Task: estimate the PET-OMAD-S (machine-learned potential) result for LaInS2 (space group R-3m) (at 1 GPa).
Answer: volume per atom 26.6 Å3/atom

Task: estimate the r2SCAN result for platinum palladium germanide (Pt₃Pd₄Ge₄) (space group P3m1, #156).
Answer: volume per atom 16.7 Å3/atom

Task: estimate the r2SCAN result for lithium metagermanate (Li₂GeO₃) (space group Cc, #9).
Answer: volume per atom 10.5 Å3/atom
In the lab, Li2GeO3 (Cmc21) shows a volume of 10.66 Å³/atom (diffraction).

Task: estimate the r²SCAN+D3(BJ) result for krypton (Kr) (space group Fm-3m, #225) (P = 3 GPa).
Answer: volume per atom 33.8 Å3/atom

Task: estimate the rev-vdW-DF2 result for titanium tin selenide (Ti₂SnSe₆) (space group C2/m, #12).
Answer: volume per atom 23.9 Å3/atom

Task: estimate the r²SCAN+rVV10 result for niobium tungsten vanadium selenide (Nb₂WVSe₈) (space group Cmmm, #65).
Answer: volume per atom 22.4 Å3/atom

Task: estimate the rSCAN result for rock-salt YSe (space group Fm-3m).
Answer: volume per atom 23.8 Å3/atom
In experiments on YSe (Fm-3m), the volume is 23.19 Å³/atom (diffraction).

Task: estimate the PET-OMat-S (machine-learned potential) result for Co2ZrSi2 (space group I4/mmm).
Answer: volume per atom 13.6 Å3/atom

Task: estimate the BEEF-vdW result for TiTa3 (space group Fm-3m).
Answer: volume per atom 18.0 Å3/atom

Q: What does PBEsol give for InF3 (space group R-3c) (-1% biaxial strain in the (0001) plane) (remark: doubtful: the pseudopotential, basis or grid may have caused an error)?
A: The volume per atom is 14.7 Å3/atom.
As measured, unstrained InF3 (R-3c) has a volume of 15.19 Å³/atom (diffraction).

Task: estimate the MACE-MPA-0 (machine-learned potential) result for ordered Cs₀.₅K₁.₅S (space group P-4m2, #115).
Answer: volume per atom 38.0 Å3/atom

Task: estimate the PBEsol result for fluorite-type platinum dialuminide (space group Fm-3m, #225).
Answer: volume per atom 17.1 Å3/atom
Experimentally, it has a volume of 17.20 Å³/atom (diffraction).

Q: What does SevenNet-0 (machine-learned potential) give for TaAl₈ intermetallic (space group I4/mmm, #139)?
A: The volume per atom is 16.1 Å3/atom.

Q: What does HSE06 give for SrMg2Bi2O8 (space group R-3)?
A: The volume per atom is 14.1 Å3/atom.

Task: estimate the PBEsol result for Fe₃GeN (space group Cmcm, #63).
Answer: volume per atom 10.2 Å3/atom

Task: estimate the PBEsol result for hafnium zirconium oxide (Hf₅ZrO₃) (space group R3, #146).
Answer: volume per atom 15.2 Å3/atom

Task: estimate the HSE06 result for CsCl-type strontium sulfide (P = 1.5 GPa).
Answer: volume per atom 23.6 Å3/atom
Experimentally, SrS (Fm-3m) at ambient pressure has a volume of 27.27 Å³/atom (diffraction).

Q: What does PBEsol give for strontium zirconium lead oxide (Sr₂ZrPbO₆) (space group I4/m, #87)?
A: The volume per atom is 14.1 Å3/atom.

Task: estimate the r2SCAN result for HfMnAu₆ intermetallic (space group C2/m, #12).
Answer: volume per atom 17.5 Å3/atom

Task: estimate the HSE06 result for magnesium zinc mercury selenide (MgZn₂HgSe₄) (space group C2, #5).
Answer: volume per atom 25.4 Å3/atom

Task: estimate the PET-OMAD-S (machine-learned potential) result for La₂Pd₃CuGa₄ intermetallic (space group P-4m2, #115) (remark: doubtful: it relaxed to a cell whose proportions differ from the given one's by over 8%).
Answer: volume per atom 18.9 Å3/atom

Q: What does PET-MAD-S 1.6 (machine-learned potential) give for Ba3ZnAs2O (space group P4/mmm) (at 2 GPa)?
A: The volume per atom is 31.4 Å3/atom.

Task: estimate the PBEsol result for Y₂Zr₆SO (space group Fm-3m, #225).
Answer: volume per atom 21.3 Å3/atom

Q: What does r2SCAN give for Cu₂HgSiS₄ (space group I-42m, #121)?
A: The volume per atom is 19.2 Å3/atom.